Calculations on ScYTe in P4/nmm, #129 with TM yield a cell volume per atom of 24.5 Å^3/atom.
With DFT (r2SCAN), we obtain for CdAgNaGeSe4 in I-4, #82 (uniaxial [100] strain of +0.5%) a strain energy of 0.052 meV/atom and an applied uniaxial stress (σ > 0 for tension) of 0.122 GPa.
With PET-OMat-S (machine-learned potential), we obtain for GaCuMg2Se4 in I-42m, #121 (uniaxial [110] strain of +1.6%) a strain energy of 1.176 meV/atom and an applied uniaxial stress (σ > 0 for tension) of 0.925 GPa.
Calculations on InK4Br5 in I4/m, #87 with hybrid DFT (HSE06) yield a theoretical energy gap of 3.72 eV.
With DFT (r2SCAN), we obtain for GaNb4SiN2 in P-6m2, #187 an E_f of -0.77 eV atom⁻¹.
Calculations on Ir2CrGaO8 in Immm with DFT (r2SCAN) yield a crystal density of 8.568 g/cm³, a mean distance to the closest neighbouring atom of 1.936 Å, a cell length a of 6.147 Å, a lattice parameter b of 6.290 Å, a c-axis lattice parameter of 6.357 Å and a mean nearest-neighbour (NN) distance of gallium for a coordination number of 6 of 1.971 Å.
Calculations on L11 AgPd in R-3m, #166 with hybrid DFT (HSE06) (remark: doubtful: it includes the strain energy of another functional's geometry) yield an E_f of -0.12 eV atom⁻¹.
With DFT (r2SCAN), we obtain for LaHfC in Pmmn (remark: doubtful) a λ of 0.579 and an electron mean free path λ (300 K) of 2.777 nm.
With PET-OMat-S (machine-learned potential), we obtain for AlCrMn in P4/nmm, #129 a lowest zone-center optical phonon frequency (negative if imaginary) of 157.6 cm⁻¹.
Calculations on Ga2BP3 in P3m1, #156 (uniaxial [0001] strain of +1.2%) with DFT (r2SCAN) yield a strain energy of 1.822 meV/atom and an applied uniaxial stress (σ > 0 for tension) of 2.748 GPa.
With DFT (LDA), we obtain for PdIn2 in Fm-3m an E_f of -0.45 eV atom⁻¹.
Calculations on ZrS3 in P21/m, #11 (-1.2% (001) biaxial strain) with PET-OMat-S+D3(BJ) (machine-learned potential) yield a cell volume per atom of 19.8 Å^3/atom.
With DFT (r2SCAN), we obtain for Al2Au2MgSr in P-3m1, #164 a theoretical energy gap of 0.00 eV.
With DFT (PBEsol), we obtain for ZnSiPSb in Cc, #9 (-1.5% (001) biaxial strain) a cell volume per atom of 22.1 Å^3/atom.
With SOGGA, we obtain for chalcopyrite GaAgS2 in I-42d, #122 a cell volume per atom of 20.7 Å^3/atom. In the lab, it shows a volume of 21.15 Å³/atom (diffraction).
Calculations on Ti3Mo2 in R-3m (-1% biaxial strain in the (0001) plane) with HISS yield a theoretical energy gap of 0.00 eV.